Task: estimate the DFT-LDA result for a nanosheet of GaInSSe (under an in-plane biaxial strain of -1%) (remark: doubtful).
Answer: ionization potential 5.7 eV

Q: What does PET-OMat-S+D3(BJ) (machine-learned potential) give for zinc-blende InAs in F-43m (-0.75% uniaxial strain along [111])?
A: The cell volume per atom is 28 Å^3/atom.
In experiments on unstrained InAs (F-43m), the volume is 27.79 Å³/atom (diffraction).

Q: What does PET-OMat-S+D3(BJ) (machine-learned potential) give for ordered Ge0.5Si0.5O2 in No. 4 (biaxially strained by +0.75% in the (001) plane)?
A: The cell volume per atom is 14 Å^3/atom.

Task: estimate the PET-OMat-S+D3(BJ) (machine-learned potential) result for HgZnS2 in P3m1 (-1% uniaxial strain along [11-20]).
Answer: E(ε) − E(0) 0.348 meV atom⁻¹ and σ (uniaxial, tension positive) -0.523 GPa

Task: estimate the GGA-PBEsol result for BiRbTl2I6 in No. 225 (remark: without LO-TO splitting).
Answer: highest phonon wavenumber at q = 0 (without LO–TO splitting) 134 cm-1

Task: estimate the GGA-PBE result for AlAs (aluminium arsenide) (biaxially strained by -1% in the (001) plane).
Answer: lowest zone-center optical phonon frequency (negative if imaginary) 350.1 cm-1

Task: estimate the GGA-PBE result for cubic GeTiO3 (remark: doubtful).
Answer: harmonic mean of the directional hole effective masses 1.486 m0

Q: What does GGA-PBEsol give for RbSr2AsI2 in P-6m2?
A: The theoretical minimum direct band gap is 0.822 eV.